monoclinic Ge1 Sc2 Te4 (C2/m, monoclinic), temperature: 300, bands: hse06, carriers: holes, doping: 19 / AMSET without the carriers' screening of phonons (r²SCAN's bands fitted to HSE06's, with spin-orbit coupling) / μ_p at room temperature from AMSET 37 cm²/Vs / second-best-axis μ_p at room temperature computed with AMSET 35 cm²/Vs / ratio of POP to total scattering rate for holes in the pristine crystal at room temperature 98 % / hole POP scattering rate at room temperature (undoped crystal) 81.9 per ps / hole drift mobility μ computed using AMSET at a carrier density of 10¹⁹ cm⁻³ and 300 K 34 cm²/Vs / p-type conductivity at p = 10¹⁹ cm⁻³ and 300 K (AMSET) 55 S/cm
orthorhombic Hg3 S2 Se1 (Imm2, orthorhombic), temperature: 300, grain: 20 / Boltzmann equation in the hybrid HSE06 / orientationally averaged κ_ph at room temperature from the BTE with HSE06 force constants 1.01 W/m-K / phonon thermal conductivity κ_ph in the direction where it is lowest, from the Boltzmann equation with HSE06 at room temperature 0.98 W/m-K / κ_L anisotropy (max/min) at room temperature from the HSE06 phonon BTE 1.06 / phonon ⟨Γ/ω⟩ at room temperature (HSE06, BTE) 6.74 % / coherence (tunnelling) conductivity normalised to total κ_L at room temperature (HSE06 + BTE) 11.37 % / isotropically averaged κ_ph for 20 nm grains at room temperature at the HSE06 level 0.557 W/m-K
SrSnGeO5 (C2/c) / DFT-HSE06 / magnetic moment 0.00 μB/atom
cubic O1 Ti4 Zn2 (Fd-3m, cubic) / DFT-r2SCAN / heat of formation -0.97 eV atom⁻¹
orthorhombic Fe4 O5 (Cmcm, orthorhombic) / DFT-r2SCAN / volume per atom 9.8 Å³/atom; vs experiment: volume 9.94 Å³/atom (diffraction)
triclinic Na4Fe(P3O9)2·2H2O (P-1, triclinic) / r²SCAN+U (remark: without scattering by spins) / κ_L along a at room temperature (BTE, r2SCAN+U) 1.17 W/m-K / lattice contribution to the thermal conductivity along b at room temperature (Peierls–Boltzmann equation, r2SCAN with a Hubbard U correction) 0.91 W/m-K / κ_L along c at room temperature (r2SCAN+U, phonon BTE) 1.09 W/m-K / r2SCAN+U Boltzmann-transport lattice thermal conductivity κ_l along the highest-κ direction at room temperature 1.18 W/m-K / average lattice thermal conductivity of the isotopically pure crystal at room temperature (BTE, r2SCAN+U) 1.05 W/m-K
orthorhombic Ir1 Ni2 (Cmcm, orthorhombic) / r²SCAN, from the Fermi surface / mean plasma frequency 5.01 eV
Y8TiN6 (R-3) / DFT-PBEsol / shear modulus 54 GPa / E-modulus 138 GPa